RbNaS (P4/nmm), +1% uniaxial strain along [001]
functional: PET-MAD-S 1.6 (machine-learned potential)
volume per atom: 27.7 A^3/atom
expt.: unstrained RbNaS (P4/nmm): volume 27.78 Å³/atom (diffraction)

TaGe2 (Fddd, No. 70)
functional: HSEsol
volume per atom: 15.8 A^3/atom
expt.: TaGe2 (P6222): volume 15.79 Å³/atom (diffraction)

CsCdAs (P4/nmm, No. 129)
functional: r2SCAN
remark: without LO-TO splitting
ω_max(Γ): 168 cm^-1

B2NP (R3m, No. 160), (10-10)-plane biaxial strain: +3%
functional: GFN1-xTB (tight binding)
volume per atom: 9.4 A^3/atom

CuO (P4_2/mmc, No. 131), at the lattice parameters of AgO
functional: vdW-DF
minimum optical phonon frequency ω_min at the Γ point (imaginary modes negative): 107.6 cm^-1

CdPb5Se3Te3 (P3m1, No. 156)
functional: PET-OMAD-S (machine-learned potential)
remark: without LO-TO splitting
ω_max(Γ): 132 cm^-1

half-Heusler ZrCoAs, (001)-plane biaxial strain: +1.2%
functional: HSE06
calculated smallest direct gap: 2.535 eV
E(ε) − E(0): 4.639 meV/atom
mean in-plane stress (negative in compression): 3.983 GPa

Mg5Ag3 (Cmmm, No. 65)
functional: r2SCAN
average DOS within approximately ±0.2 eV of the Fermi level: 0.266 states/eV per atom

Sc2HfIr2 (P-3m1, No. 164), uniaxial strain ε = +1.5% along [11-20]
functional: LAK
calculated VBM–CBM gap: 0.00 eV

MgZn3S2Se2 (R3m, No. 160)
functional: HSE06
ΔEf: -1.06 eV per atom

BeLiVO4 (I-4), +2.25% biaxial strain in the (100) plane, other dimensions held
functional: r²SCAN+D3(BJ)-ATM
calculated smallest direct gap: 4.004 eV

InB2AsSb2 (P3m1, No. 156)
functional: r2SCAN
minimum optical phonon frequency ω_min at the Γ point (imaginary modes negative): 23.04 cm^-1

Ta4CN3 (Cmm2, No. 35)
functional: r2SCAN
resistivity ρ at 300 K: 25.2 μΩ-cm

MgHgSe2 (P-4m2, No. 115), (001)-plane biaxial strain: +3.6%
functional: r2SCAN
strain perpendicular to the (001) plane: -5.691 %

RbMgP (P4/nmm, No. 129)
functional: PBEsol
direction-averaged hole mass mh (harmonic mean): 0.704 m0
Voigt–Reuss–Hill shear modulus: 19.61 GPa
Young's modulus (Voigt–Reuss–Hill average): 47.74 GPa
C11: 73.03 GPa
C12: 9.08 GPa

KSnS3 (P-1, No. 2)
functional: r2SCAN
d_max from S to its first coordination shell: 2.598 Å